DFT results

According to GGA-PBE, CuPt-ordered InGaSb2(11-20) surface in #160 (8.9 Å thick) has a calculated minimum direct band gap of 1.002 eV. When bulk Ga0.5In0.5Sb (alloy, F-43m) is measured, the band gap is 0.34 eV. According to rev-vdW-DF2, BaAgO2(001) surface in #63 (4.4 Å thick) has an EA of 4.26 eV. At the GGA-PBEsol level, RuCo2Ni2 in R-3m shows a density of states within about 0.4 eV of the Fermi energy of 1.341 states/eV per atom, a spin polarisation of the electronic states near the Fermi level of -36.19 % and a largest local spin magnetic moment μ_spin of 1.757 μB. At the PBE0@PBE level, a 2D form of Sn3ZnO4 in #25 (2-layer-thick film) shows a calculated energy band gap of 2.46 eV. According to GGA-PBEsol, β-NaFeO2-type ZnGeN2(100) surface (5.4 Å thick) has a calculated minimum direct band gap of 1.581 eV. Experiment gives bulk ZnGeN2 (Pna21) a band gap of 3.2 eV. According to GGA-PBE, the (110) surface of cubic K2SiF6 in Fm-3m (5.8 Å film) has an ionization potential of 8.21 eV. According to r²SCAN, WMoIrCu5 in Amm2 has a calculated energy band gap of 0.00 eV. According to GGA-PBEsol, the point defect As_Se (next to 1 Cd, 2 Hg and 1 Zn) in Cd2ZnHgSSe3 in #6 (on 1 of 12 sublattice sites) has a cell parameter a of 6.853 angstrom, a unit cell dimension b of 4.124 angstrom, a c-axis lattice parameter of 7.316 angstrom, a mean dopant–neighbour distance over the 4 closest atoms of 2.522 angstrom and a change in average atomic volume of -0.341 %. At the SCAN level, zinc-blende SiGe shows a V/N of 21.3 A^3/atom. According to GGA-PBE, Fe2RhCo in #63 has a magnetic moment of 2.14 μB/atom. At the GGA-PBE level, a neutral H interstitial in Sn in Fm-3m (27-atom cell) shows a maximum host-atom displacement of 0.138 angstrom. At the GGA-PBEsol level, YHg(110) surface in #221 (13.0 Å thick) shows a γ_surf of 1.01 J/m². At the HSE06@PBE level, the (110) surface of zinc-blende GaN in F-43m (6.4 Å film) shows a calculated energy band gap of 2.63 eV. In experiments on bulk GaN (zincblende, F-43m), the band gap is 3.3 eV (low temperature). According to HSE06@PBE, In2SeS in #160 has a calculated energy band gap of 0.94 eV. According to r²SCAN+SOC, the point defect Ca_K (next to 6 Cl) in K4Cl3Br in #166 (biaxial ε_∥ = +1% in (0001) ({111} in cubic indices), 1/16 substitution) (remark: doubtful: it includes the strain energy of another functional's geometry) has an energy of substitution of 1.43 eV. According to GGA-PBE, BaPbSSe in R3m has a softest optical mode frequency at q = 0 (negative if unstable) of 37.40 cm^-1 and a relative permittivity ε_r (electronic contribution, averaged over directions) of 7.870. At the r²SCAN level, the point defect V_Li (q = 0) (site 2 of 2) in Li3CrO4 in #31 (32-atom cell, μ_i = μ_i(pure element)) (remark: doubtful: it includes the strain energy of another functional's geometry) shows an E_form of 3.17 eV. According to GGA-PBE, the point defect Se_S in MnS in #36 (on 1 of 16 sublattice sites) has a calculated maximum gap around the Fermi energy of 1.401 eV and a calculated HOMO-LUMO gap of 1.401 eV. According to MACE-MPA-0 (machine-learned potential), Au2S3 in #43 has a formation energy per atom of 0.07 eV atom⁻¹. At the HSE06@PBE level, the (010) surface of α-SnS in Pnma (6.0 Å film) shows an EA of 4.20 eV. Measurements on SnS (Pnma) find an electron affinity of 3.65 eV (single crystal, 300 K, XPS and IPES). At the HSE06@PBE level, a 2D form of WMoS2Se2 in #6 (3-layer-thick film) (remark: doubtful: the step to a band edge, which was taken from another method's bands, may not hold here) shows an ionization potential of 5.94 eV. At the GGA-PBEsol level, the point defect Mo_Ta (q = 0) in TaMoS3Se in #156 (24-atom cell, μ_i = μ_i(pure element)) (remark: doubtful: it includes the strain energy of another functional's geometry) shows an E_form of 0.49 eV. At the MACE-MPA-0+D3(BJ) (machine-learned potential) level, beta-quartz SiO2 shows a V/N of 13.8 A^3/atom. In experiments on SiO2 (P6222), the volume is 13.23 Å³/atom (diffraction). According to MACE-MPA-0 (machine-learned potential), ZrHfTi2O8 in C222 has a formation energy per atom of -3.39 eV atom⁻¹.